Calculated properties

| Formula | Symmetry | System | Method | Cell volume per atom [A^3/atom] | measured |
|---|---|---|---|---|---|
| BaPtSn$_{3}$ | No. 107 | - | optPBE-vdW | 28.1 | - |
| Ca$_{5}$As$_{5}$P$_{3}$ | No. 8 | - | r2SCAN | 24.2 | - |
| K2NaLiZn2Se4 | C222 | - | LC-ωPBE | 24.1 | - |
| Mo$_{3}$Co | No. 223 | - | EAM (force field) | 15.3 | - |
| Mo2Co | I4/mcm | - | r2SCAN-L | 14.0 | - |
| Mg2Zn2SeS3 | C2 | - | r2SCAN | 21.9 | - |
| Pb3SeTe2 | P-3m1 | - | r2SCAN | 33.0 | - |
| Al$_{2}$B$_{2}$P$_{3}$Sb | No. 160 | - | PET-MAD-S 1.6 (machine-learned potential) | 17.7 | - |
| aluminium orthovanadate | No. 216 | - | BLYP+U | 21.8 | - |
| Y$_{2}$IrCuC | No. 123 | - | MS0 | 18.7 | - |
| CaGeTe$_{2}$ | No. 166 | at 2 GPa | PET-OMat-S (machine-learned potential) | 29.0 | - |
| BiTeF | No. 166 | - | PET-MAD-S 1.6 (machine-learned potential) | 26.5 | - |
| Sn$_{5}$GeSi$_{3}$C | No. 8 | - | PET-OMat-S (machine-learned potential) | 25.6 | - |
| ZrTiAs$_{2}$ | No. 187 | - | PBEsol | 18.3 | - |
| MgAl$_{2}$Ge$_{2}$ | No. 164 | - | SevenNet-0 (machine-learned potential) | 20.2 | - |
| BaAg3Ga | I4mm | - | r2SCAN | 24.1 | - |
| NiAs-type baria | - | - | r2SCAN-L | 20.5 | - |
| Os$_{2}$Se$_{5}$ | No. 12 | - | HSE06 | 23.4 | - |
| B2 CoGa | Pm-3m | - | BLYP | 12.7 | volume 11.98 Å³/atom (diffraction) |
| MgSiO3 | R3c | at 3 GPa | rMS-RPBEl | 8.5 | MgSiO3 (Pbca) at ambient pressure: volume 10.39 Å³/atom (diffraction) |
| GaAlBP3 | P3m1 | +1.5% biaxial strain in the (0001) plane | rSCAN | 18.0 | - |
| Na$_{6}$AgAuO$_{2}$ | No. 187 | - | SevenNet-0 (machine-learned potential) | 24.4 | - |
| NaLiZrSe$_{3}$ | No. 12 | -1.6% biaxial strain in the (001) plane | PBEsol | 21.3 | - |
| NiAs-type scandium monotelluride | - | - | PET-MAD-S 1.6 (machine-learned potential) | 25.8 | - |